Calculated properties

formula & space group & case & functional & atomic volume [Å3/atom] & experimental value \\
\hline
rhombohedral Sb & R-3m & at 0.5 GPa & PBEsol & 29.5 & Sb (R-3m) at ambient pressure: volume = 29.96 Å³/atom (4 K, diffraction) \\
LiF & Fm-3m & - & optB88-vdW & 8.2 & volume = 8.17 Å³/atom (diffraction) \\
Zn2HgSSe2 & I-4m2 & - & Stillinger-Weber (force field) & 23.5 & - \\
trigonal ordered Hg$_{0.5}$Zn$_{0.5}$Te & P3m1 & - & PET-OMAD-S (machine-learned potential) & 31.2 & - \\
rhombohedral calcium cyanamide (CaCN$_{2}$) & R$\bar{3}$m & - & r2SCAN & 14.6 & volume = 14.54 Å³/atom (diffraction) \\
tetragonal ordered Ga$_{0.5}$Al$_{0.5}$Sb & P$\bar{4}$m2 & - & PET-OMAD-S (machine-learned potential) & 28.8 & - \\
rhombohedral ordered In$_{0.5}$Ga$_{0.5}$N & R3m & - & PBEsol & 13.4 & - \\
antifluorite Li2Te & Fm-3m & at 3 GPa & PET-OMat-S (machine-learned potential) & 20.9 & Li2Te (Fm-3m) at ambient pressure: volume = 22.93 Å³/atom (diffraction) \\
trigonal HfSiC$_{2}$ & P3m1 & - & rSCAN & 13.0 & - \\
hexagonal TiAgPt$_{2}$ & P$\bar{6}$m2 & - & r2SCAN & 15.9 & - \\
cubic titanium (Ti) & Fm$\bar{3}$m & -0.8% (111) biaxial strain & PBE & 17.2 & unstrained Ti (P63/mmc): volume = 17.64 Å³/atom (diffraction) \\
SrGaGeH & P3m1 & +2% biaxial strain in the (0001) plane & vdW-DF-C09 & 19.4 & - \\